Simulation summary

Compound; Space group; System; Theory; Remark; Result; measured
Co3CuAl4; P3m1; on the lattice of Co3CuIn4; optB86b-vdW; doubtful: a control may not isolate what it is meant to, or may not be quite as described; "DOS within ~0.2 eV of E_F 1.063 states/eV per atom; spin polarization near the Fermi level -56.29 %; maximum spin magnetic moment on a single atom 1.553 μ_B"; -
Zr₄AsSe₅; No. 12; -; HSE06; -; DOS within ~0.2 eV of E_F 0.306 states/eV per atom; -
GaAlTi₄C₂; No. 187; -; r2SCAN; -; DOS within ~0.2 eV of E_F 0.323 states/eV per atom; -
V₃CrC₂N₂; No. 187; -; r2SCAN; -; "DOS within ~0.2 eV of E_F 0.491 states/eV per atom; spin polarization near the Fermi level 22.05 %; maximum spin magnetic moment on a single atom 0.949 μ_B"; -
Ta3Nb2Rh; P4/mmm; -1.5% biaxial strain in the (001) plane; r2SCAN; -; "DOS within ~0.2 eV of E_F 0.803 states/eV per atom; E(ε) − E(0) 7.811 meV atom⁻¹; half-trace of the in-plane stress tensor (compression negative) -4.838 GPa"; -
MgNi4Ga3; R-3m; -; PBEsol; -; DOS within ~0.2 eV of E_F 0.437 states/eV per atom; -
Ir₂PuSi₂; No. 129; -; PBEsol+SOC; not the ground state; "DOS within ~0.2 eV of E_F 1.554 states/eV per atom; maximum spin magnetic moment on a single atom 4.396 μ_B; maximum absolute site-resolved orbital moment m_orb 2.856 μ_B"; -
SnInCo; No. 216; -; HSE06; -; "DOS within ~0.2 eV of E_F 0.459 states/eV per atom; ⟨v_F⟩ 9.155 10⁵ m/s"; -
Ga₂Hg₂Sr; No. 129; -; LDA; doubtful; DOS within ~0.2 eV of E_F 0.355 states/eV per atom; -
eta-Sn₄Au; No. 68; +3% shear, axes [010] and [001]; r2SCAN; -; "DOS within ~0.2 eV of E_F 0.409 states/eV per atom; shearing stress 0.302 GPa"; -
Cr2B; I4/mcm; at 3 GPa; r2SCAN; -; DOS within ~0.2 eV of E_F 0.739 states/eV per atom; -
PtTiSe₂Te₂; No. 164; -; vdW-DF-cx; -; DOS within ~0.2 eV of E_F 0.313 states/eV per atom; -
TiNiCo2; P4/mmm; -; LDA; -; "DOS within ~0.2 eV of E_F 0.974 states/eV per atom; ⟨v_F⟩ 2.345 10⁵ m/s; spin polarization near the Fermi level -51.47 %; maximum spin magnetic moment on a single atom 0.856 μ_B"; -
Al₃IrFe₂; No. 123; -; LAK; -; "DOS within ~0.2 eV of E_F 0.566 states/eV per atom; spin polarization near the Fermi level -45.68 %; maximum spin magnetic moment on a single atom 2.249 μ_B"; -
1T-CrTe2; P-3m1; -; HSE06; -; "DOS within ~0.2 eV of E_F 0.344 states/eV per atom; spin polarization near the Fermi level 13.13 %; maximum spin magnetic moment on a single atom 3.247 μ_B"; -
Sc5Pt4Si; P4/mmm; -; r2SCAN; doubtful; DOS within ~0.2 eV of E_F 0.467 states/eV per atom; -
UNi2In; Fm-3m; +3.6% biaxial strain in the (001) plane; BEEF-vdW; -; "DOS within ~0.2 eV of E_F 1.875 states/eV per atom; ⟨v_F⟩ 1.469 10⁵ m/s; E(ε) − E(0) 28.56 meV atom⁻¹; half-trace of the in-plane stress tensor (compression negative) 7.141 GPa"; -
Pt₆TiMg; No. 123; -; PBEsol; -; DOS within ~0.2 eV of E_F 0.636 states/eV per atom; -
Al₂Au₃Sr; No. 191; -; LDA; doubtful; DOS within ~0.2 eV of E_F 0.370 states/eV per atom; -
Hg₅Se₄Te; No. 71; -; AM05; doubtful; DOS within ~0.2 eV of E_F 0.512 states/eV per atom; -
PtMn₄TaC₂; No. 71; -; optB88-vdW; -; "DOS within ~0.2 eV of E_F 0.995 states/eV per atom; spin polarization near the Fermi level -5.26 %; maximum spin magnetic moment on a single atom 0.385 μ_B"; -
GaZnCo₂Pt₂Hf₂; No. 115; P = 6 GPa; vdW-DF2; -; "DOS within ~0.2 eV of E_F 0.571 states/eV per atom; maximum spin magnetic moment on a single atom 0.000 μ_B"; -
NiCo; No. 221; -; PBEsol+SOC; -; "DOS within ~0.2 eV of E_F 1.780 states/eV per atom; maximum spin magnetic moment on a single atom 1.664 μ_B; maximum absolute site-resolved orbital moment m_orb 0.099 μ_B"; NiCo (alloy, Fm-3m): ordered moment 1.8 μB (for Co, neutron diffuse scattering)
FeCr₂; No. 164; -; PBEsol+SOC; -; "DOS within ~0.2 eV of E_F 1.081 states/eV per atom; maximum spin magnetic moment on a single atom 1.728 μ_B; maximum absolute site-resolved orbital moment m_orb 0.037 μ_B; ΔE relative to Fmmm 52.43 meV atom⁻¹"; -
RuV₅; No. 123; -; LDA; -; DOS within ~0.2 eV of E_F 0.929 states/eV per atom; -
NbCo2NiSi5; P3m1; +1% uniaxial strain along [1-100]; PBEsol; -; "DOS within ~0.2 eV of E_F 0.236 states/eV per atom; E(ε) − E(0) 0.802 meV atom⁻¹; uniaxial stress σ (positive in tension) 2.111 GPa"; -
AuRuTi₄; No. 123; uniaxially strained by +3.6% along [001]; MS-PBEl; -; DOS within ~0.2 eV of E_F 0.549 states/eV per atom; -
Rh₂Re₂Ba₂As₃P; No. 5; P = 4.5 GPa; PBEsol; -; DOS within ~0.2 eV of E_F 0.383 states/eV per atom; -
Ag₂Pt₄MoTi; No. 115; -; LDA; -; "DOS within ~0.2 eV of E_F 1.209 states/eV per atom; spin polarization near the Fermi level 19.28 %; maximum spin magnetic moment on a single atom 1.476 μ_B"; -
NiNbSi₃; No. 65; uniaxially strained by -0.8% along [001]; r2SCAN; -; "DOS within ~0.2 eV of E_F 0.479 states/eV per atom; E(ε) − E(0) 0.626 meV atom⁻¹; uniaxial stress σ (positive in tension) -1.661 GPa"; -
AgIn₂P; No. 63; -; MS-PBEl; -; DOS within ~0.2 eV of E_F 0.405 states/eV per atom; -
Al₂TlMg₂; No. 10; -; HSE06; doubtful; DOS within ~0.2 eV of E_F 0.337 states/eV per atom; -